Calculated properties

A15 Ta
functional: EAM (force field)
volume: 18.5 Å³/atom
observed: Ta (P-421m): volume 18.41 Å³/atom (diffraction)

Co<sub>5</sub>Ni<sub>3</sub> (Cmmm)
functional: r²SCAN
volume: 10.6 Å³/atom